We ran r2SCAN on InPdRhTi (I-4m2) and found that its unscreened plasma energy of free electrons is 1.79 eV, its least unscreened plasma energy over polarisations is 1.50 eV, its lowest plasmon is 12.02 eV, its sunlight absorbed by an opaque piece is 46 %, its daylight through a 10 nm film is 20 % and its width of hyperbolic range is 0.00 eV.
When Ho2O2(SO4) (C2/c) is calculated with r2SCAN, the field gradient Vzz (S) is 1.13 ×10²¹ V/m², the field gradient's asymmetry (S) is 0.22, the quadrupole coupling size (S) is 1.90 MHz and the highest NQR line (S) is 0.956 MHz.
In experiments on C3H7NO2S (P212121), the optical gap is 4.62 eV (powder, UV transmission in KBr pellet). We ran HSE06 on orthorhombic L-cysteine (C3H7NO2S) and found that its calculated band gap is 6.16 eV.
When CrRh2Ge (Fm-3m) is calculated with r2SCAN, the electrons per atom (filled shells, Ge 4p) is 2.8 and the band centre from the Fermi level (filled shells, Ge 4p) is -4.77 eV.